* MoZrN in P4/nmm: r2SCAN meta-GGA a 3.217 Å, c-axis length 7.805 Å, ρ 8.273 g/cm3, average nearest-neighbor distance 2.221 Å, shortest Mo nearest-neighbour distance 2.194 Å, longest Mo–neighbour distance in the first coordination sphere 2.194 Å
* Al2In3Sc3N8 in P2/m, -3% axial strain in the [010] direction: r2SCAN meta-GGA a 5.495 Å, unit-cell parameter b 6.133 Å, c-axis length 5.542 Å, ρ 6.118 g/cm3, average nearest-neighbor distance 2.162 Å, shortest Al nearest-neighbour distance 2.090 Å
* D03 LaMg3: r2SCAN meta-GGA a 7.501 Å, ρ 3.334 g/cm3, average nearest-neighbor distance 3.248 Å; vs observed: a = 7.468 Å (cubic BiF3-type, single crystal, powder X-ray diffraction)
* Ga3Os in P42/mnm, ε_biax = -2.4% in the (001) plane: r2SCAN meta-GGA a 6.328 Å, c-axis length 6.954 Å, ρ 9.527 g/cm3, average nearest-neighbor distance 2.422 Å, shortest Os nearest-neighbour distance 2.375 Å, longest Os–neighbour distance in the first coordination sphere 2.881 Å
* AlZn3Ni4 in I4/mmm, at p = 2.5 GPa: r2SCAN meta-GGA a 3.772 Å, c-axis length 12.87 Å, ρ 8.303 g/cm3, average nearest-neighbor distance 2.472 Å, shortest Al nearest-neighbour distance 2.468 Å, longest Al–neighbour distance in the first coordination sphere 2.667 Å
* Sn2Hf in Cmcm, ε_biax = -0.75% in the (001) plane: r2SCAN meta-GGA a 4.100 Å, unit-cell parameter b 15.59 Å, c-axis length 4.229 Å, ρ 10.22 g/cm3, average nearest-neighbor distance 2.968 Å, shortest Sn nearest-neighbour distance 2.945 Å
* La6N4SeS in C2/m: r2SCAN meta-GGA a 20.89 Å, unit-cell parameter b 3.843 Å, c-axis length 6.664 Å, ρ 6.552 g/cm3, average nearest-neighbor distance 2.668 Å, conventional unit cell angle β 108.6 °
* Au4V in Fmmm: r2SCAN meta-GGA a 4.027 Å, unit-cell parameter b 4.030 Å, c-axis length 20.51 Å, ρ 16.75 g/cm3, average nearest-neighbor distance 2.784 Å, mean Au–neighbor distance (12 nearest neighbors) 2.889 Å